Formula, Symmetry, System, Functional, Remark, Lowest direct QP gap from one-shot GW starting from HSE06 [eV], E_g^dir − E_g (HSE06+G0W0) [eV], measured
BeGeP2, I-42d, -, G0W0@HSE06, -, 2.24, 0.27, -
AlSbTeZn, P3m1, -, G0W0@HSE06, -, 1.83, 0.00, -
S6Sb3Y, P2_1/m, start: HSE06, G0W0@HSE06, -, 1.83, 0.00, -
Ba3Cl4F4Pb, P4mm, -, G0W0@HSE06, -, 7.14, 0.03, -
Bi2BrLaO4, P2_1/c, start: HSE06, G0W0@HSE06, -, 3.99, 0.08, -
LiNbRb2Se4, Fddd, -, G0W0@HSE06, -, 3.44, 0.06, -
BeCd3S4, I-42m, -, G0W0@HSE06, -, 3.33, 0.00, -
α-ZnP2, P43212, -, G0W0@HSE06, -, 2.58, 0.14, smallest direct gap = 2.46 eV (at an unstated temperature)
Ga2Al4O9, P-3c1, -, G0W0@HSE06, -, 8.29, 0.05, -
CaWO4, I41/a, -, G0W0@HSE06, -, 6.91, 0.00, -
rubidium pyroselenite, P1, -, G0W0@HSE06, -, 6.98, 0.10, -
GeIn2Te, I-42d, -, G0W0@HSE06, -, 0.49, 0.00, -
I8K2Sr3, C2/m, start: HSE06, G0W0@HSE06, -, 6.68, 0.03, -
AgRb2Se4V, Fddd, -, G0W0@HSE06, -, 2.64, 0.19, -
19H-silicon carbide, -, -, G0W0@HSE06, -, 4.70, 1.27, "SiC (cubic, F-43m): smallest direct gap = 6.0 eV (300 K)"
rock-salt thulium nitride, -, -, G0W0@HSE06, 4f levels left out, 1.94, 0.55, -
BiCa2F, P2_1/c, -, G0W0@HSE06, -, 1.96, 0.00, -
Be2MgSe3, Fdd2, start: HSE06, G0W0@HSE06, -, 4.55, 0.00, -
Cl3CsCu2, Cmcm, -, G0W0@HSE06, -, 3.99, 0.00, "Cl3CsCu2 (Cmcm): optical gap = 4.33 eV (film, 90 K, optical absorption)"
GaAl4Sb5, Imm2, -, G0W0@HSE06, -, 2.10, 0.23, "Al0.8Ga0.2Sb (alloy, F-43m): band gap = 1.49 eV (300 K, cast ingot, p-type 8.6e17 to 2.8e18 cm-3, optical)"
BaCdS2, Pmc2_1, start: HSE06, G0W0@HSE06, -, 2.95, 0.00, -
alpha-Hg3S2Cl2, I213, -, G0W0@HSE06, -, 3.90, 0.00, optical gap = 3.2 eV
GaAl3N4, Pm, -, G0W0@HSE06, -, 5.83, 0.00, "Al0.75Ga0.25N (alloy, wurtzite, P63mc): band gap = 5.25 eV (film, 300 K, deep-UV photoluminescence)"
Ba3F8Pb, I4/mmm, -, G0W0@HSE06, -, 9.39, 0.27, -
ZnSe2, P-421m, -, G0W0@HSE06, -, 3.06, 0.35, -
ordered In0.75Al0.25P, I-42m, -, G0W0@HSE06, -, 2.29, 0.00, "In0.75Al0.25P (alloy, P63mc): band gap = 2.05 eV (nanostructure, 300 K, cathodoluminescence)"
Tl2Sr2O5, Cmc21, -, G0W0@HSE06, -, 3.15, 0.38, -
β-gallium nitride, -, -, G0W0@HSE06, -, 3.65, 0.00, "band gap = 3.3 eV (zincblende, 0 K)"
GaAlN2, P3m1, -, G0W0@HSE06, -, 5.01, 0.00, -
Na2O3Sn2, I2_13, -, G0W0@HSE06, -, 1.25, 0.12, -
BaO9Te4, C2/c, -, G0W0@HSE06, -, 5.44, 0.09, -
gamma-indium(III) selenide, -, -, G0W0@HSE06, -, 2.42, 0.00, band gap = 1.81 eV (γ)